DFT (PBEsol) gives Fe1 Ni1 Zr4 (I422) an E<sub>form</sub> of -0.2 eV atom⁻¹.

hybrid DFT (HSE06) predicts that As1 Pd2 Te3 (P-3m1) has a mean atomic volume of 23 Å³ per atom.

DFT (r2SCAN) gives Cd7 Mg1 S5 Se3 (P3m1) an average electron effective mass of 0.15 mₑ.

DFT (r2SCAN) gives Ag2 Sb4 Sr3 Zn2 (P-3m1) (sheared by +2.25% between the [1-100] and [0001] axes) a mean NN distance of 2.918 angstrom, a minimum first-shell distance around Sr of 3.376 angstrom and a maximum first-shell Sr–neighbour separation r<sub>max</sub> of 3.833 angstrom.

MGGAC gives OsAl2B2 (P4/mbm) (on the lattice of FeAl2B2) a calculated bandgap of 0.0 eV.

hybrid DFT (HSE06) gives aluminum tantalate (P1) a calculated bandgap of 4.5 eV.

HSE12s gives Cd1 Ce1 Zn1 (P-62m) an electronic density of states near the Fermi level (within about 0.2 eV) of 0.553 states/eV per atom, a spin polarization ratio near the Fermi energy of -4.96 % and a maximum local spin moment of 1.080 μB.

hybrid DFT (HSE06) predicts that Hg3 S1 Te3 Zn1 (R3m) (sheared by +1.8% between the [11-20] and [0001] axes) has a mean NN distance of 2.593 angstrom, a minimum first-shell distance around Hg of 2.634 angstrom and a maximum first-shell Hg–neighbour separation r<sub>max</sub> of 2.888 angstrom.

r2SCAN+rVV10 predicts that Br4 Li1 V1 (P2/m) (all spins aligned parallel) has a mean atomic volume of 25 Å³ per atom.

DD-RSH-CAM gives Mg2LaTaO6 (R-3) a calculated E<sub>g</sub>^dir of 7.094 eV and a median optical transition energy E<sub>med</sub> of 11.62 eV.

DFT (PBEsol) predicts that I1 K1 Ni1 O6 (P312) (uniaxial strain ∥ [0001]: -1.2%) (remark: doubtful) has an average electron effective mass of 3.31 mₑ.

DFT (r2SCAN) predicts that Mg1 Pb2 S4 Zn1 (Pmm2) has an E<sub>form</sub> of -0.8 eV atom⁻¹.

WC predicts that yttrium niobate (P-4m2) has a hole conductivity effective mass (directional harmonic mean) of 1.371 mₑ.

HSE12 predicts that hydrogen fluoride (Fm-3m) (P = 1.5 GPa) has a calculated E<sub>g</sub>^dir of 5.745 eV and a median optical transition energy E<sub>med</sub> of 11.11 eV.

DFT (PBEsol) gives Au1 Co1 Pd2 Sn2 (P3m1) a mean atomic volume of 16 Å³ per atom.

SevenNet-l3i5 (machine-learned potential) gives Hg2 Te5 Zn3 (I-4m2) (+1.5% equibiaxial strain in (001)) a mean atomic volume of 33 Å³ per atom.

r2SCAN+rVV10 gives Au1 W3 (Pm-3n) a mean atomic volume of 16 Å³ per atom.

DFT (r2SCAN) gives Zr8SiC3 (R-3m) (on the lattice of Ti8SiC3) an optical reflectance for 589 nm light of 51.72 %, a refractive index at 589 nm of 2.904, an optical extinction coefficient at a wavelength of 589 nm of 2.969, a refractive index at 193 nm of 1.875 and an optical extinction coefficient at a wavelength of 193 nm of 2.273.

hybrid DFT (HSE06) gives barium iron tantalate (Fm-3m) (all spins aligned parallel) a net spin moment of 0.5 μB per atom.

Experiment gives unstrained MgTe (P63mc) a volume of 33.00 Å³/atom (diffraction). hybrid DFT (HSE06) gives NiAs-type magnesium telluride (+1.5% equibiaxial strain in (0001)) a mean atomic volume of 27 Å³ per atom.

DFT (PBEsol) gives Cd4 Pb2 Se3 Te3 (Cm) (P = 3 GPa) an average electron effective mass of 0.45 mₑ.

PET-OMat-S (machine-learned potential) predicts that Co3 Mn5 Nb3 Zn1 (P3m1) has a wavenumber of the lowest-lying optical phonon at the Brillouin zone centre (negative if imaginary) of 99.44 1/cm.

HSE06+D3(BJ) predicts that BaBi2Nb2O9 (I4/mmm) has an absorption edge at α = 10 μm⁻¹ of 4.387 eV, an optical reflectance for 589 nm light of 16.99 %, a refractive index at 589 nm of 2.402, an optical extinction coefficient at a wavelength of 589 nm of 0.000, a refractive index at 193 nm of 2.679 and an optical extinction coefficient at a wavelength of 193 nm of 1.857.

WC gives Ca2 O6 Rh1 Zn1 (C2/m) a net spin moment of 0.3 μB per atom.

PET-OMat-S (machine-learned potential) gives Au1 Co1 In1 Sb1 (P-1) a shear modulus (VRH average) of 27.74 GPa, a modulus of elasticity (Hill average) of 75.51 GPa, a highest Gamma-point phonon wavenumber of the calculated cell of 225.2 1/cm, an E − E(Pmn21 ordering) of 2.267 meV atom⁻¹, a Poisson's ratio (Hill) of 0.361 and a polycrystalline longitudinal sound velocity of 3.554 km/s.

DFT (r2SCAN) predicts that Al4 As4 Bi3 In3 (R3m) (at the lattice parameters of In<sub>3</sub>Al<sub>4</sub>As<sub>4</sub>Sb<sub>3</sub>) has a mean NN distance of 2.565 angstrom and an average of the 4 shortest interatomic distances from the Bi site of 2.728 angstrom.

hybrid DFT (HSE06) predicts that Ge1 Mg2 P4 Sn1 (I-4) has a calculated E<sub>g</sub>^dir of 2.285 eV and a hole conductivity effective mass (directional harmonic mean) of 0.336 mₑ.

hybrid DFT (HSE06) predicts that Fe1 Pd1 Sb2 Ti2 (I-42d) (P = 2.5 GPa) has a calculated bandgap of 1.2 eV.

DFT (PBEsol) gives HfTiN (P4/nmm) an electronic density of states near the Fermi level (within about 0.2 eV) of 0.516 states/eV per atom, a shear modulus (VRH average) of 118.0 GPa, a modulus of elasticity (Hill average) of 295.8 GPa, an elastic constant C<sub>11</sub> of 350.6 GPa, an elastic constant C<sub>12</sub> of 161.6 GPa and an elastic constant C<sub>13</sub> of 126.2 GPa.

BEEF-vdW gives Cd5MgTe5S (Cm) (remark: doubtful: it includes the strain energy of another functional's geometry) an E<sub>form</sub> of -0.4 eV atom⁻¹.

DFT (PBEsol) predicts that Lu1 O1 P1 V1 (Pmma) (ε<sub>biax</sub> = +2% in the (100) plane, all other strains zero) has a calculated bandgap of 0.0 eV.

Measurements on Ti3Sb (Pm-3n) find a volume of 17.76 Å³/atom (diffraction). DFT (r2SCAN) gives cubic Ti<sub>3</sub>Sb a mean atomic volume of 18 Å³ per atom.